Computed values

Q: What does LDA give for delta3-MoN?
A: The V/N is 9.7 A^3/atom.
In experiments on it, the volume is 10.01 Å³/atom (diffraction).

Task: estimate the PBE result for lithium niobite (LiNbO₂) (+0.5% biaxial strain in the (0001) plane).
Answer: V/N 9.8 A^3/atom
When unstrained LiNbO2 (P63/mmc) is measured, the volume is 9.66 Å³/atom (diffraction).

Q: What does PET-OMat-S (machine-learned potential) give for FeCo2Ni (space group P4/mmm)?
A: The V/N is 11.0 A^3/atom.

Q: What does GFN1-xTB (tight binding) give for Ti₄VCN₄ (space group R3m, No. 160)?
A: The V/N is 8.8 A^3/atom.

Task: estimate the PET-OMAD-S (machine-learned potential) result for Ba₂ZrTiO₆ (space group P4/mmm, No. 123) (+1% uniaxial strain along [001]).
Answer: V/N 13.6 A^3/atom

Task: estimate the PBEsol result for B2 NiAl (space group Pm-3m).
Answer: V/N 11.8 A^3/atom
In the lab, it shows a volume of 11.96 Å³/atom (diffraction).

Q: What does PBE+U give for SrCaTi₂O₆ (space group P4/mmm, No. 123)?
A: The V/N is 12.2 A^3/atom.

Q: What does LDA give for ZnPbO₂ (space group P4mm, No. 99) (-3% uniaxial strain along [100])?
A: The V/N is 15.6 A^3/atom.

Q: What does PBE+D3(BJ) give for NiSbTe₄ (space group P2/m, No. 10) (-0.8% biaxial strain in the (010) plane)?
A: The V/N is 25.6 A^3/atom.

Q: What does PBE give for rutile NbO₂ (at 6 GPa)?
A: The V/N is 12.0 A^3/atom.
Experiment gives NbO2 (I41/a) at ambient pressure a volume of 11.72 Å³/atom (diffraction).

Task: estimate the r²SCAN result for ordered Na₀.₅Li₀.₅Te (space group P3m1, No. 156).
Answer: V/N 29.1 A^3/atom

Task: estimate the EAM (force field) result for Co₂NiPt (space group I4/mmm, No. 139).
Answer: V/N 11.7 A^3/atom